First-principles data

| Formula | Symmetry | Case | Theory | Remark | Result | lab value |
|---|---|---|---|---|---|---|
| F$_9$Fe$_2$MgRb$_3$ | #194 | - | PBE+U | - | largest on-site spin moment 3.780 Bohr magnetons | - |
| FeMg$_3$O$_8$Si$_2$ | #26 | - | PBE+U | - | largest on-site spin moment 3.760 Bohr magnetons | - |
| CoCu$_2$F$_7$In | #74 | - | r2SCAN | - | largest on-site spin moment 2.770 Bohr magnetons | - |
| O'3-NaNiO2 | C2/m | - | r2SCAN | - | largest on-site spin moment 0.864 Bohr magnetons | ordered moment 1 μB (monoclinic Jahn-Teller distorted layered structure, powder, for Ni, neutron diffraction) |
| mikasaite (Fe$_2$O$_{12}$S$_3$) | - | +2% biaxial strain in the (0001) plane | PBEsol | - | largest on-site spin moment 4.048 Bohr magnetons; elastic strain energy 1.552 meV/atom; average in-plane stress (tensile positive) 1.202 GPa | Fe2O12S3 (monoclinic, P21/c): ordered moment 4.52 μB (for Fe, 4.2 K, both Fe sites constrained equal, powder neutron diffraction) |
| thortveitite-type manganese(II) pyrophosphate | #12 | - | r2SCAN | - | largest on-site spin moment 4.590 Bohr magnetons | - |
| Br$_6$GdY | - | sheet | r2SCAN | - | largest on-site spin moment 6.765 Bohr magnetons | - |
| O3-potassium chromium disulfide | - | - | LDA (VWN) | - | largest on-site spin moment 2.869 Bohr magnetons | ordered moment 3.04 μB (for Cr, powder neutron diffraction) |
| Ba$_3$O$_9$TiV$_2$ | #164 | - | r2SCAN | - | largest on-site spin moment 2.010 Bohr magnetons | - |
| CuMg$_3$O$_6$Zn$_2$ | #156 | - | PBEsol | - | largest on-site spin moment 0.314 Bohr magnetons | - |
| FeF$_2$ (ferrous fluoride) | #136 | - | r2SCAN | - | largest on-site spin moment 3.585 Bohr magnetons | ordered moment 3.93 μB (rutile, single crystal, for Fe, high-energy nonresonant magnetic x-ray diffraction) |
| CdCl2-type NiCl2 | R-3m | - | PBEsol | - | largest on-site spin moment 1.453 Bohr magnetons | ordered moment 2.11 μB (for Ni) |
| cubic double perovskite strontium nickel molybdate | - | - | LDA+U | - | largest on-site spin moment 1.751 Bohr magnetons | Sr2NiMoO6 (I4/m): ordered moment 1.92 μB (for Ni, 2 K, neutron powder diffraction) |
| LiMn$_8$O$_{13}$ | #148 | - | r2SCAN | - | largest on-site spin moment 3.870 Bohr magnetons | - |
| GeMnO$_6$Sr$_2$ | #164 | - | PBE0 | not the ground state | largest on-site spin moment 2.609 Bohr magnetons | - |
| cubic perovskite potassium manganese trifluoride | #221 | spins ferromagnetic | PBE | - | largest on-site spin moment 4.282 Bohr magnetons | KMnF3 (perovskite, Pm-3m): ordered moment 5 μB (for Mn) |
| Mn$_3$Sb | #221 | - | PBE | - | largest on-site spin moment 1.969 Bohr magnetons; G$_{VRH}$ 91.74 GPa; polycrystalline Young's modulus (Hill) 233.7 GPa; elastic stiffness c11 261.8 GPa; elastic stiffness c12 127.3 GPa; elastic stiffness c44 112.9 GPa | - |
| LiMnO2 | P-1 | -4.5% biaxial strain in the (001) plane | PBE+U | - | largest on-site spin moment 3.252 Bohr magnetons | LiMnO2 (Pmmn): ordered moment 3.69 μB (for Mn, at 11 K, by neutron diffraction, on a powder) |
| MnNiO$_4$Zn | #95 | - | PBE+U | - | largest on-site spin moment 3.140 Bohr magnetons | - |
| Cl$_6$FeSc | - | sheet, -1% biaxial strain in its plane | HSE06 | - | largest on-site spin moment 4.074 Bohr magnetons | - |
| Ca$_3$CuO$_6$V | #15 | - | PBE+U | - | largest on-site spin moment 0.980 Bohr magnetons | - |
| CrSBr (chromium sulfur bromide) | - | sheet | MS2 | - | largest on-site spin moment 2.753 Bohr magnetons | - |
| tetragonal BFO | - | - | PBE | not the ground state | largest on-site spin moment 3.520 Bohr magnetons | BiFeO3 (R3c): ordered moment 3.75 μB (for Fe) |
| CdCl$_4$Mn | - | sheet, +3.6% biaxial strain in its plane | r2SCAN | - | largest on-site spin moment 4.538 Bohr magnetons | - |
| CoF$_6$MgRb | #74 | - | PBE+U | - | largest on-site spin moment 3.270 Bohr magnetons | - |
| O$_8$TaTi$_2$V | #8 | - | LDA+U | - | largest on-site spin moment 1.788 Bohr magnetons | - |
| tetragonal potassium chromium trifluoride | - | - | HSE06 | - | largest on-site spin moment 3.717 Bohr magnetons | KCrF3 (monoclinic perovskite (I112/m), C2/m): ordered moment 3.34 μB (for Cr, 10 K, neutron powder diffraction) |
| InNi$_2$Sc$_2$ | #127 | - | PBE | - | largest on-site spin moment 0.000 Bohr magnetons | - |
| FeNa$_2$O$_3$ | #36 | +1% biaxial strain in the (001) plane | LDA+U | - | largest on-site spin moment 3.212 Bohr magnetons; elastic strain energy 0.930 meV/atom; average in-plane stress (tensile positive) 1.132 GPa | - |
| TlNiHfF7 | Cmcm | - | PBE+U | - | largest on-site spin moment 1.860 Bohr magnetons | - |
| Pt$_2$Si$_3$V | #26 | - | PBE | - | largest on-site spin moment 0.000 Bohr magnetons | - |
| ferric vanadate-II | - | on the lattice of FePO4 | r2SCAN | - | largest on-site spin moment 4.107 Bohr magnetons | unstrained FeVO4 (P-1): ordered moment 4.51 μB (for Fe, the largest of three sites, along the ellipse's major axis, at 2 K, by neutron diffraction) |